Compound & Symmetry & System & Functional & Remark & Highest zone-center phonon frequency [cm-1] & observed \\
\hline
Au1 Cu1 Sn1 & I4/mmm, No. 139 & (001) in-plane biaxial strain of +1% & PET-OMAD-S (machine-learned potential) & without LO-TO splitting & 179 & - \\
Br1 Mg1 O6 Tl1 & P312, No. 149 & - & GGA-PBEsol & without LO-TO splitting & 609 & - \\
Fr4Na4Te3Se & I4mm & +3% uniaxial strain along [110], other dimensions held & HSE & without LO-TO splitting & 176 & - \\
open-framework Si (Si24) & - & +0.8% uniaxial deformation along [010] & GFN1-xTB (tight binding) & without LO-TO splitting & 471 & unstrained Si (diamond, Fd-3m): highest zone-centre phonon 519.5 cm⁻¹ (Raman) \\
Ag1 Au1 Mg6 & I4/mmm, No. 139 & - & HSE & without LO-TO splitting & 251 & - \\
VIrGa & I4mm & - & GGA-PBEsol & without LO-TO splitting & 308 & - \\
LaYFe2Ge2Si4 & Amm2 & on the lattice of LaYRu2Ge2Si4 & GGA-PBEsol & without LO-TO splitting & 389 & - \\
La4NiPt3Si4 & C2 & - & r²SCAN & without LO-TO splitting & 325 & - \\
rock-salt InN & Fm-3m & -1.5% uniaxial strain along [110] & HSE & without LO-TO splitting & 307 & InN (F-43m): highest zone-centre phonon 457 cm⁻¹ (film, Raman scattering) \\
KScTe2 & P63/mmc & on the lattice of RbScTe2 & DFT-LDA & without LO-TO splitting & 245 & - \\
Ba2 Ge2 Rh1 Ru1 & P$\bar{4}$m2, No. 115 & - & r²SCAN & doubtful: it relaxed to a cell whose proportions differ from the given one's by over 8%; without LO-TO splitting & 263 & - \\
Cu1 La1 Pd1 Zn1 & R3m, No. 160 & -3.6% (11$\bar{2}$0) biaxial strain, out-of-plane dimension fixed & r²SCAN & without LO-TO splitting & 228 & - \\